{"compound": "NbW4Si10", "space_group": "I4/mmm", "method": "DFT-r2SCAN", "E_f [eV per atom]": -0.3}
{"compound": "Au2Se3", "space_group": "Fdd2", "method": "r2SCAN+rVV10", "E_f [eV per atom]": 0.1}
{"compound": "zincblende CuCl", "method": "DFT-HSE06", "E_f [eV per atom]": -0.7, "observed": "formation enthalpy = -137.2 kJ/mol"}
{"compound": "β-ZnC2O4", "method": "DFT-r2SCAN", "E_f [eV per atom]": -1.3, "observed": "formation enthalpy = -984.7 kJ/mol (powder)"}
{"compound": "CaMg5P4", "space_group": "P-3m1", "method": "DFT-r2SCAN", "E_f [eV per atom]": -1.0}
{"compound": "Cu22Si7", "space_group": "Fm-3m", "method": "DFT-r2SCAN", "E_f [eV per atom]": 0.0}
{"compound": "MgZn7O8", "space_group": "P3m1", "method": "r2SCAN+rVV10", "E_f [eV per atom]": -1.8}
{"compound": "Mg2TiO4", "space_group": "C2/m", "method": "DFT-r2SCAN", "E_f [eV per atom]": -3.0, "observed": "Mg2TiO4 (Fd-3m): formation enthalpy = -2164 kJ/mol (298 K)"}